Computed values

When monoclinic Sr6S5Te in C2/m is calculated with PBEsol, the static relative permittivity is 12.4. We ran PBEsol on BaSrW2O8 in I-4m2 and found that its VRH shear modulus G is 19.31 GPa, its Young's modulus E in the Hill approximation is 52.49 GPa, its elastic stiffness constant C11 is 114.2 GPa, its elastic stiffness constant C12 is 23.47 GPa, its elastic stiffness constant C13 is 37.33 GPa and its elastic stiffness constant C33 is 140.4 GPa. We ran r2SCAN on Ga2Te5 in I4/m (+2.4% uniaxial strain along [001]) and found that its average transverse strain is -0.492 %. We ran HSE06 on tetragonal Cu2ScYO2Se2 in P4mm and found that its theoretical E_gap is 2.19 eV. When tetragonal InCuPd2 in P4/mmm is calculated with PBEsol, the cell volume per atom is 15.0 A^3/atom. We ran MACE-MPA-0 (machine-learned potential) on CaTiPt2Al in I-4m2 and found that its incompressibility is 98 GPa. We ran PBEsol on monoclinic NaK2H2F in Cm and found that its lowest zone-centre optic mode frequency (negative when imaginary) is 62.29 cm⁻¹, its one-third of the trace of the high-frequency dielectric tensor is 2.636 and its polarization-averaged long-wavelength refractive index is 1.624. We ran HSE06 on hexagonal RhNiY in P-6m2 and found that its theoretical E_gap is 0.00 eV. When tetragonal PbZnAs2 in I-42d is calculated with PET-OMat-S (machine-learned potential), the VRH shear modulus G is 23.11 GPa, the Young's modulus E in the Hill approximation is 59.41 GPa, the elastic stiffness constant C11 is 63.97 GPa, the elastic stiffness constant C12 is 36.26 GPa, the elastic stiffness constant C13 is 36.58 GPa and the elastic stiffness constant C33 is 68.39 GPa. When NaLiSrSiO4 in I-4 (-1% biaxial strain in the (001) plane) is calculated with r2SCAN+D4 (remark: without LO-TO splitting), the ω_max(Γ) is 887 cm⁻¹. We ran PBEsol on Au3Hg2In3Te8 in P-4 (on the lattice of Ag3Hg2In3Te8) and found that its lowest zone-centre optic mode frequency (negative when imaginary) is 16.09 cm⁻¹. We ran r2SCAN+rVV10 on tetragonal TlKCl4 in I41/a and found that its cell volume per atom is 29.5 A^3/atom. In the lab, it shows a volume of 30.33 Å³/atom (diffraction).